According to HSE06, a neutral Si-on-Hf antisite defect (SiHf) (site 1 of 2) in Hf2ZrSi3N8 (P1) (28-site supercell) has a calculated largest Eg near the Fermi energy of 3.561 eV and a calculated energy gap between occupied and unoccupied states of 3.561 eV. According to LDA, V substituting for Ti in BaTiO3 (Pm-3m) (14.3% V) has an a of 3.929 Å, an average nearest-neighbor distance at the 6-coordinate dopant site of 1.920 Å and a volumetric strain based on volume per atom of -0.795 %. At the PBEsol level, beta-tin Si (I41/amd) shows an a of 4.766 Å, a c lattice constant of 2.648 Å, a density of 3.101 g cm⁻³, an average nearest-neighbor distance of 2.473 Å and a minimum distance between any two atoms of 2.473 Å. As measured, Si (cubic, Fd-3m) has a density of 2.33 g/cm³ (298 K). According to r²SCAN+D3(BJ), a 2D form of ordered Hf0.5Zr0.5SeTe (P2/m) (2 ML) has a workfunction of 5.1 eV. According to PBE, Na3I2Cl (C2/c) (remark: doubtful: it includes the strain energy of another functional's geometry) has an energy relative to the composition-weighted average of NaCl and NaI in their Fm-3m forms of 27.57 meV/atom. According to PBEsol, inverse perovskite LiSrH3 (Pm-3m) has an a of 3.758 Å. Experiment gives it a = 3.833 Å. According to PET-MAD-S 1.6 (machine-learned potential), Sn3SiGe4 (P-43m) has a modulus of rigidity (Hill average) of 29.22 GPa, a polycrystalline Young's modulus (Hill) of 74.42 GPa and an energy relative to the composition-weighted average of SnGe and SiGe in their F-43m forms of 29.45 meV/atom. According to rSCAN, a P-on-C substitution (PC) (next to 1 Nb and 5 Ta) in ordered Ta0.75Nb0.25C (Cmmm) (substituted fraction x = 1/16) has an electronic DOS in a window of about ±0.4 eV centered on the Fermi energy of 0.311 states/eV per atom. At the HSE06 level, a 2D form of MoW2S6 shows an ionisation energy of 6.3 eV. At the PBE level, ordered In0.75Al0.25Sb0.5As0.5 (Pmm2) shows an a of 4.435 Å, a cell length b of 8.947 Å, a c lattice constant of 6.307 Å, a density of 5.074 g cm⁻³, an average nearest-neighbor distance of 2.662 Å and an avg. distance from Sb to its 4 NNs of 2.793 Å. At the PBE level, substitutional N (NC) in C (Fd-3m) (3.12% N-doped) shows a calculated largest Eg near the Fermi energy of 3.557 eV and a calculated energy gap between occupied and unoccupied states of 0.000 eV. Experimentally, undoped C (diamond II, Fd-3m) has a band gap of 5.47 eV. According to HSE06+D3(BJ), a (0001)-oriented A-Gd2O3 surface (11.7 Å thick film) has a calculated bandgap of 5.2 eV. As measured, bulk Gd2O3 (Ia-3) has a band gap of 5.4 eV (at an unstated temperature). According to PBEsol, the (100) surface of ZrCuSiAs (P4/nmm) (5.5 Å film) has a workfunction of 4.6 eV. At the PBE level, ordered Ge0.5Si0.5O2 (P21212) shows an a of 4.236 Å, a cell length b of 4.682 Å and a c lattice constant of 5.256 Å. According to PBEsol, the neutral Cl self-interstitial (Cl_i) in K2WCl6 (Fm-3m) (36-atom supercell, elemental reference states) has a defect formation energy of 2.9 eV. At the PBE level, a (001)-oriented W2MoSi6 surface (C222) (19.9 Å thick film) shows a surface energy γ of 2.0 J/m^2. At the SevenNet-0 (machine-learned potential) level, a (100)-oriented beta-Ga2O3 surface (18.2 Å thick film) shows a surface energy γ of 0.5 J/m^2. According to PBE+D3(BJ), a Fe-on-Mo substitution (FeMo) in NbMoS2Se2 (P-6m2) (substituted fraction x = 1/4) has a substitution energy of 1.9 eV. At the PBE0@PBE level, the (010) surface of α-PbF2 (Pnma) (3.9 Å film) shows an ionisation energy of 8.3 eV. At the PBEsol level, Hf3Zr3N4 (Cm) shows an electronic DOS in a window of about ±0.4 eV centered on the Fermi energy of 0.585 states/eV per atom. At the PBEsol level, a neutral O interstitial in WO3 (P4/mmm) (under +2% of biaxial strain in the (001) plane, 32-atom cell) shows a displacement d_max of the most displaced host atom of 0.027 Å. According to HSE06@PBE, a (010)-oriented GeSi2N4 surface (P21/m) (7.4 Å thick film) has a conduction band minimum below the vacuum level of 4.4 eV. At the HSE06@PBE level, a (010)-oriented MgSn2O3 surface (P21/m) (4.0 Å thick film) shows a calculated minimum direct energy gap of 3.442 eV. At the PBE level, a (11-20)-oriented BaYbPBr surface (R3m) (4.4 Å thick film) (remark: 4f levels left out) shows an ionisation energy of 3.4 eV. According to LDA, a 2D form of CuSnO2 (P4mm) (2 ML) (remark: doubtful) has a cleavage energy Ecl of 0.5 J/m^2. At the HSE06 level, a (010)-oriented Ga2AlSbAs2 surface (Imm2) (8.3 Å thick film) shows a conduction band minimum below the vacuum level of 3.8 eV. According to PBE, a (11-20)-oriented Y2PtPdBi2 surface (R3m) (7.0 Å thick film) (remark: doubtful) has a workfunction of 3.4 eV. At the PBE+D3(BJ) level, SnZnSe2 (R3m) shows an a of 3.985 Å, a c lattice constant of 23.46 Å, a density of 5.282 g cm⁻³, an average nearest-neighbor distance of 2.564 Å and a mean layer spacing of 7.821 Å. According to HSE06@PBE, ordered Sn0.5Ge0.5Se0.5Te0.5 (Pm) has a calculated bandgap of 0.6 eV. At the PET-OMat-S (machine-learned potential) level, a Sc-on-Ti substitution (ScTi) (site 1 of 2) in Ti2Si3C5 (P3m1) (substituted fraction x = 1/6) shows a substitution energy of 1.2 eV. According to PBEsol, a Cu-on-Ni substitution (CuNi) in IrNiAs (P4/nmm) (12.5% Cu-doped) (remark: doubtful: the average over energy may be far from the value at the Fermi level itself, and can even change the other way) has an electronic DOS in a window of about ±0.4 eV centered on the Fermi energy of 0.283 states/eV per atom. According to PBE+D3(BJ), a Sb-on-Se substitution (SbSe) in TaWS2Se2 (P-6m2) (substituted fraction x = 1/8) has a substitution energy of 2.0 eV.